defect chalcopyrite Ga2CdSe4, -0.75% isotropic strain within the (110) plane by GGA-PBE → hole conductivity effective mass (directional harmonic mean) 0.318 m₀, strain energy Es 0.795 meV/atom, direction-averaged in-plane stress σip (positive for tension) -0.512 GPa
orthorhombic hafnium titanium vanadium oxide (HfTiV2O8) (C222) by GGA-PBEsol → length of lattice vector a 5.349 Å, b-axis length 9.698 Å, c-axis lattice parameter 5.355 Å, density ρ 5.454 g/cm^3, average nearest-neighbour interatomic distance 1.917 Å, smallest first-neighbour distance of hafnium 2.014 Å
orthorhombic TiSiO4 (Cmmm), +1% isotropic strain within the (001) plane by HSE06 → theoretical minimum direct band gap 2.600 eV
rhombohedral ZnHgSSe (R3m), +3% (0001) biaxial strain, out-of-plane dimension fixed by GGA-PBEsol → average nearest-neighbour interatomic distance 2.444 Å, smallest first-neighbour distance of selenium 2.532 Å, d_max from Se to its first coordination shell 2.675 Å
tetragonal ZrHf2C2N (I4mm) by GGA-PBE → ρ0λ along c 14.64 10⁻¹⁶ Ω m²
trigonal tungsten nitride (W2N) (P-31m) by MACE-MPA-0 (machine-learned potential) → cell volume per atom 12.5 Å³ per atom
monoclinic Cu-Zr compound CuZr (Cm), +2% isotropic strain within the (100) plane by PET-OMAD-S (machine-learned potential) → cell volume per atom 17.0 Å³ per atom
monoclinic Al7P4As2Sb (Cm) by PBE0 → theoretical minimum direct band gap 2.045 eV
WMo7 (P2/m) by r²SCAN → theoretical bandgap energy 0.00 eV
cubic europium palladium arsenide (Eu3Pd20As6) (Fm-3m) by PBE+U → length of lattice vector a 12.67 Å
matlockite-type BaFBr (P4/nmm), +2.4% [110] uniaxial strain by HSE06 → theoretical bandgap energy 6.09 eV; vs measured: unstrained BaFBr (P4/nmm): band gap = 8.3 eV (excitation spectrum threshold)
orthorhombic Zr2O3S (Pmm2), -2% isotropic strain within the (001) plane by GGA-PBE → cell volume per atom 16.7 Å³ per atom